hexagonal HfO4Si (P63mc), on the lattice of TiSiO4
functional: PBEsol
calculated band gap: 5.05 eV
experiment: unstrained HfO4Si (amorphous): band gap 6.0 eV

orthorhombic BaBiCaPb (Pmmm)
functional: rev-vdW-DF2
atomic volume: 36.0 Å³ per atom

rhombohedral La2PtTe (R-3m)
functional: HSE06
heat of formation: -1.53 eV/atom

CuAl5 (P-3m1), on the lattice of AgAl5
functional: PBEsol
electronic density of states near the Fermi level (within about 0.2 eV): 0.423 states/eV per atom
polarization-averaged intraband plasma energy: 9.347 eV
bare in-plane plasma frequency ωp,ab: 9.849 eV
ħω_p,c: 8.252 eV
direction-averaged ρλ: 6.495 10⁻¹⁶ Ω m²
basal-plane ρλ: 5.944 10⁻¹⁶ Ω m²

TaNb3Mo2C3 (P3m1)
functional: PET-MAD-S 1.6 (machine-learned potential)
VRH shear modulus G: 82.61 GPa
E_Hill: 221.6 GPa
C11: 384.5 GPa
C12: 147.7 GPa
C13: 158.3 GPa
C33: 391.4 GPa

hexagonal KSbZn (P63/mmc)
functional: MS2
remark: doubtful: it includes the strain energy of another functional's geometry
heat of formation: -0.36 eV/atom

TaCoNi2 (Fmmm)
functional: PBEsol+SOC
electronic density of states near the Fermi level (within about 0.4 eV): 1.101 states/eV per atom

BaSr5SSe3Te2 (Cm), -2.4% uniaxial strain along [100], other dimensions held
functional: SevenNet-0 (machine-learned potential)
remark: without LO-TO splitting
ω_max(Γ): 183 cm⁻¹

trigonal BiGeSe3 (P-31m)
functional: r2SCAN+D3(BJ)
ρ: 6.153 g/cm³
average nearest-neighbor distance: 2.490 angstrom
unit-cell parameter a: 6.864 angstrom
length of lattice vector c: 6.859 angstrom
average nearest-neighbor distance for selenium atoms: 2.369 angstrom

rhombohedral ordered Cd0.25Hg0.25Zn0.5Te (R3m)
functional: PBEsol
lowest Γ-point phonon frequency excluding acoustic modes (imaginary reported as negative): 21.06 cm⁻¹
average κL at 300 K: 1.976 W/mK
lattice thermal conductivity perpendicular to the c axis at 300 K: 2.315 W/mK
mean κ_lat of the monoisotopic crystal at T = 300 K: 2.003 W/mK

Ag2AlBS4 (I-4), +1.5% biaxial strain in the (001) plane, other dimensions held
functional: HSE06
calculated smallest direct gap: 3.299 eV

tetragonal ordered Ba0.25Sr0.75NiSi (I4mm), +1.5% biaxial strain in the (100) plane
functional: optPBE-vdW
electronic density of states near the Fermi level (within about 0.4 eV): 0.713 states/eV per atom
E_strained − E_unstrained: 1.952 meV per atom
average in-plane normal stress (+ tensile, − compressive): 0.852 GPa

orthorhombic ordered Mg0.2Cd0.4Zn0.4Te (Imm2)
functional: TM
calculated band gap: 1.33 eV

hexagonal RuSiV (P63/mmc)
functional: HSE06
electronic density of states near the Fermi level (within about 0.2 eV): 0.529 states/eV per atom

tetragonal AgMgSr (P4/nmm)
functional: HSE06
lowest Γ-point phonon frequency excluding acoustic modes (imaginary reported as negative): 67.10 cm⁻¹

tetragonal Mg2P4PbSi (I-4)
functional: HSE06
calculated band gap: 1.63 eV

Be2SrAs2 (P-3m1)
functional: HSE06
calculated band gap: 1.15 eV

monoclinic AgInO8Te2 (C2/m), +1.5% biaxial strain in the (001) plane
functional: PBEsol
remark: doubtful: it relaxed to a cell whose proportions differ from the given one's by over 8%
atomic volume: 16.3 Å³ per atom

hexagonal SeTi2 (P63/mmc)
functional: WC
atomic volume: 17.0 Å³ per atom
experiment: SeTi2 (Pnnm): volume 16.46 Å³/atom (diffraction)

orthorhombic ordered Mg0.5Cd0.5S0.5Se0.5 (Pmm2)
functional: HSE06
calculated smallest direct gap: 2.632 eV

InAl3Bi4 (P3m1)
functional: rev-vdW-DF2
atomic volume: 34.9 Å³ per atom

trigonal AsGeO6V (P312)
functional: HSE06
calculated band gap: 0.88 eV

orthorhombic TaW3 (Immm), -2% biaxial strain in the (001) plane
functional: r2SCAN
unit-cell parameter a: 3.131 angstrom
b: 4.426 angstrom
length of lattice vector c: 9.221 angstrom
ρ: 19.04 g/cm³
average nearest-neighbor distance: 2.711 angstrom
minimum first-shell distance around Ta: 2.711 angstrom

hexagonal CdSnZn (P63mc)
functional: r2SCAN
(ρλ)_c: 12.13 10⁻¹⁶ Ω m²

tetragonal O5SW2 (P4mm), +1.5% biaxial strain in the (110) plane, other dimensions held
functional: HSE06
remark: without LO-TO splitting
ω_max(Γ): 1078 cm⁻¹

orthorhombic Rh2W (Cmcm)
functional: HSE06
electronic density of states near the Fermi level (within about 0.2 eV): 0.569 states/eV per atom

NbRh3 (Pm-3m)
functional: PBEsol
atomic volume: 14.2 Å³ per atom
experiment: volume 14.34 Å³/atom (diffraction)

hexagonal CsS2Sc (P63/mmc), -1.5% uniaxial strain along [1-100]
functional: LDA
E_strained − E_unstrained: 1.379 meV per atom
applied uniaxial stress (σ > 0 for tension): -1.222 GPa

rhombohedral NaScSe2 (R3m)
functional: LDA
atomic volume: 22.1 Å³ per atom

trigonal AlLuO6W (P312)
functional: HISS
calculated smallest direct gap: 5.371 eV

ZrRhAl2 (Cmcm)
functional: MS2
remark: doubtful: it includes the strain energy of another functional's geometry
heat of formation: -0.79 eV/atom

trigonal HgPbSe (P3m1), on the lattice of HgSnSe
functional: PBEsol+D3(BJ)
calculated band gap: 0.00 eV